Simulation summary

With DFT-r2SCAN, we obtain for ScPtSi in Pnma a volume per atom of 17 Å³ per atom.
Calculations on Ti3Zn2N in P4_132 with DFT-r2SCAN yield a largest site-resolved magnetic moment of 0.46 μ_B, a magnetisation μ0M of 0.33 T, a Fermi-level spin polarization magnitude of 45 % and a lowest energy among non-FM spin configurations, referenced to FM of 9 meV per magnetic atom.
With r2SCAN+U (on a learned potential's structures, which DFT didn't relax again where its forces were small, with any size correction from that potential's own relaxations), we obtain for Sr4Fe3O10 in I4/mmm a diffusion barrier of oxygen vacancies along the easiest route of 0.93 eV.
Calculations on Na2MnGeO4 in Pc with r2SCAN+U yield a modulus of elasticity in shear of 26 GPa and a modulus of elasticity of 70 GPa.
Calculations on a (110) slab of Lu2Cu2O5 in Pna2_1 with DFT-r2SCAN yield an ionization potential (IP) of 4.2 eV.
With an optimally tuned hybrid (PBE-based), we obtain for K2AuP in Cmcm a tuned percentage of short-range HF exchange of 22.0 % and a spread of the Wannier function used for tuning of 3.47 Å².
Calculations on CaFe3Ti4O12 in Im-3 (gap: HSE06, wavelength: 589, thickness: 500) with r2SCAN+U with independent particles and HSE06's gap, where absorption reaches 1 per μm (remark: 0.32 eV above the gap) yield a photon energy at α = 1 × 10⁴ cm⁻¹ of 2.34 eV.
With DFT-r2SCAN, we obtain for the (001) surface of HfIr in P21/m an E_surf of 1.8 J m-2.
Calculations on Ba2Sr(AsO4)2 in R-3m with DFT-r2SCAN yield a clamped-ion permittivity ε∞ computed with the r2SCAN functional of 3.25.
With r2SCAN+U, we obtain for CaLaCrMoO6 in Pc a modulus of elasticity in shear of 85 GPa and a modulus of elasticity of 220 GPa.
Calculations on PbZrO3 in Pbam with DFT-r2SCAN yield a volume per atom of 14 Å³ per atom. As measured, it has a volume of 14.25 Å³/atom (300 K, diffraction).
With r2SCAN+rVV10, we obtain for NbSeCl3 in P2/c a modulus of elasticity in shear of 8 GPa and a modulus of elasticity of 21 GPa.